BaNbO(IO3)5 (Cc): calculated and measured properties

Band gap. Calculations give 3.29 eV with r²SCAN+rVV10, 4.22 eV with HSE and 3.34 eV with r²SCAN. Experiment gives 3.64 eV.

Volume. Calculations give 15.81 Å³/atom with r²SCAN and 15.22 Å³/atom with r²SCAN+rVV10. Experiment gives 15.60 Å³/atom (293 K, diffraction).